{"compound": "SnSb2Te4", "system": "sheet", "method": "PBE+D3", "electron affinity [eV]": 4.07}
{"compound": "sphalerite zinc telluride", "method": "LDA", "volume [Å³/atom]": 27.8, "experiment": "volume = 28.22 Å³/atom (diffraction)"}